- KAgPtF₆ (potassium silver platinum fluoride) (P312): DFT (r2SCAN) V/N 17.5 Å³/atom
- Sc₄NbGa₃ intermetallic (I4/mmm): DFT (r2SCAN) V/N 19.1 Å³/atom
- Au₂Cu₂SnBi intermetallic (Fmm2): DFT (PBEsol) V/N 18.7 Å³/atom
- CoCuAl₅ intermetallic (R3m): EAM (force field) (remark: doubtful: it relaxed to a cell whose proportions differ from the given one's by over 8%) V/N 15.2 Å³/atom
- NaCl-type scandium phosphide: MACE-MPA-0 (machine-learned potential) V/N 18.7 Å³/atom [experiment: volume 18.74 Å³/atom (diffraction)]
- C18H10Cl2O2Se2 (P-1), at 1 GPa: r2SCAN+D3(BJ) V/N 10.6 Å³/atom
- manganese silicon telluride (P-31c), at p = 4.5 GPa: DFT (PBEsol) (remark: not the ground state) V/N 21.8 Å³/atom
- MnPd₃Ag₄ intermetallic (Immm), (001)-layered antiferromagnetic order: DFT (PBEsol) V/N 15.4 Å³/atom